crystal	symmetry	system	theory	remark	top zone-centre optical mode [cm^-1]	measured
TiNBr	R-3m	-2% uniaxial strain along [11-20]	MACE-MPA-0+D3(BJ) (machine-learned potential)	without LO-TO splitting	527	-
ordered BeHg0.5Zn0.5Se2	Cm, no. 8	shear strain of +1.8% between the [100] and [010] directions	PBEsol	without LO-TO splitting	511	-
AgIrLa2	R3m, no. 160	-	PET-OMat-S (machine-learned potential)	without LO-TO splitting	139	-
Rb2Ca2SbBi	P4mm, no. 99	uniaxial strain ε = +1.5% along [100]	r²SCAN+D4	without LO-TO splitting	195	-
Hg2PbZnSeTe3	Pmm2, no. 25	-	r2SCAN	without LO-TO splitting	198	-
Ba3La	P-6m2	on the lattice of Ba3Sr	HISS	without LO-TO splitting	73	-
ordered Mg0.5Cd0.5S	P3m1, no. 156	[1-100] axis strained by -3%, remaining dimensions unchanged	r2SCAN	without LO-TO splitting	350	-
PtCl3I	C2/m, no. 12	-	PET-MAD-S 1.6+D3(BJ) (machine-learned potential)	doubtful; without LO-TO splitting	329	-
Hf2ZnN	R-3m	-2.4% biaxial strain in the (0001) plane	PET-OMat-S (machine-learned potential)	without LO-TO splitting	549	-
YRu2P2	I4/mmm	+2.25% shear strain between [100] and [001]	PBEsol	without LO-TO splitting	437	-
Ta3W5	Im-3m	-	PET-OMAD-S (machine-learned potential)	without LO-TO splitting	206	-
Ag2Pd	P-3m1, no. 164	with the lattice vectors of PdZn2	LDA	without LO-TO splitting	297	-
L10 PtV	-	-	HSE06	without LO-TO splitting	240	-
Cd4ZnS4Se	R3m	-	r2SCAN	without LO-TO splitting	320	-
BN	Fmm2	+2.25% shear strain between [001] and [100]	r²SCAN+rVV10	without LO-TO splitting	1387	unstrained BN (hexagonal, AA' stacking, P63/mmc): highest zone-centre phonon 1366 cm⁻¹ (Raman spectroscopy)
chalcopyrite ZnSnAs2	I-42d	-1.6% uniaxial strain along [001]	PET-OMat-S+D3(BJ) (machine-learned potential)	without LO-TO splitting	242	-
Lu2GaTe	R-3m	-	PET-MAD-S 1.6 (machine-learned potential)	without LO-TO splitting	168	-
Zn2Pt3La	P6/mmm, no. 191	-	SevenNet-0 (machine-learned potential)	without LO-TO splitting	204	-
L21 Ag2LaIn	-	-	PET-OMAD-S (machine-learned potential)	without LO-TO splitting	130	-
LaSr	P-3m1, no. 164	-	HSE06	without LO-TO splitting	111	-
HgNa2SiS3Te	Cm, no. 8	with the lattice vectors of Ag2HgSiS3Te	r2SCAN	without LO-TO splitting	546	-
Ni4PdPt	F-43m, no. 216	with the lattice vectors of MnPdNi4	PBEsol	without LO-TO splitting	426	-
In2CdTe4	I4/m, no. 87	-	r2SCAN	without LO-TO splitting	187	In2CdTe4 (I-42m): highest zone-centre phonon 169 cm⁻¹ (infrared reflectivity)
CoTeI	Pmmn, no. 59	uniaxial strain ε = +0.8% along [100]	r²SCAN+rVV10	without LO-TO splitting	256	-